DFT results

Crystal, Space group, System, Method, Remark, Result, measured
SrLaCu2Sb2, P-3m1, -, PET-MAD-S 1.6 (machine-learned potential), without LO-TO splitting, highest optical phonon frequency at Γ 191 cm⁻¹, -
Sc2MoAl2Ga, C2/m, +1.8% [010]/[100] shear strain, hybrid DFT (HSE06), -, theoretical band-gap energy 0.00 eV, -
VW, Cmmm, -, optB86b-vdW, -, DOS within ~0.4 eV of E_F 0.941 states/eV per atom, -
AgTlTe, Pnma, +0.8% biaxial strain parallel to (001), DFT (r2SCAN), -, mean atomic volume 28.6 A^3/atom, unstrained AgTlTe (Pnma): volume = 27.63 Å³/atom (diffraction)
ordered InP0.75Sb0.25, R3m, lattice parameters set to In4As3Sb values, DFT (r2SCAN), without LO-TO splitting, highest optical phonon frequency at Γ 297 cm⁻¹, -
InS, R-3m, -, rev-vdW-DF2, -, mean atomic volume 26.8 A^3/atom, InS (Pnnm): volume = 23.29 Å³/atom (diffraction)
ZrSn3Se8, P2/m, -, r2SCAN+D3(BJ), -, DOS within ~0.4 eV of E_F 0.236 states/eV per atom, -
La2HfZrO7, Cm, -, r2SCAN+D3(BJ)-ATM, -, mean atomic volume 18.0 A^3/atom, -
FrK3I4, Cmmm, -, HISS+SOC, -, frequency of the lowest Γ-point optical mode (negative values denote imaginary frequencies) 24.88 cm⁻¹, -
ordered Cd0.75Hg0.25S0.5Te0.5, R3m, -, PET-OMAD-S (machine-learned potential), -, stiffness matrix element C44 12.98 GPa; Hill-averaged Poisson ratio 0.359; polycrystalline P-wave velocity 3.350 km s⁻¹; transverse elastic wave velocity in the polycrystal 1.572 km s⁻¹; elastic Debye temperature θ_D 170.9 K, -
Zr2GaBi3, P-4m2, -, DFT (PBEsol), -, ΔH_f -0.39 eV per atom, -
SrGa4Se7, C2/c, -, vdW-DF2, doubtful: the gap is so narrow that the bands may be inverted, conduction-band effective mass 0.15 mₑ, -
ordered Ga0.5Al0.5P0.25As0.75, P3m1, -, PET-MAD-S 1.6 (machine-learned potential), -, mean atomic volume 22.3 A^3/atom, -
4H-ZnS, -, -1.2% axial strain in the [11-20] direction, DFT (r2SCAN), -, mean atomic volume 19.5 A^3/atom, "unstrained ZnS (4-layer polytype, P63mc): volume = 19.81 Å³/atom (diffraction)"
RbIn2BiI6, R3, -, HISS, -, mean atomic volume 49.4 A^3/atom, -
InBSb2, P-4m2, -0.8% uniaxial strain along [001], DFT (r2SCAN), -, DOS within ~0.2 eV of E_F 0.075 states/eV per atom; E_strain 0.438 meV atom⁻¹; longitudinal stress in uniaxial tension (+) or compression (−) -0.689 GPa, -